In the lab, unstrained CuAlS2 (I-42d) shows a highest zone-centre phonon of 446 cm⁻¹ (single crystal, 300 K, Raman scattering). HISS gives chalcopyrite CuAlS2 (-3% biaxial strain in the (110) plane) (remark: without LO-TO splitting) a highest zone-center phonon of 477 cm⁻¹.
r²SCAN predicts that In3GaP2Sb2 (space group C2/m) (on the lattice of In3GaAs2Sb2) (remark: without LO-TO splitting) has a highest zone-center phonon of 207 cm⁻¹.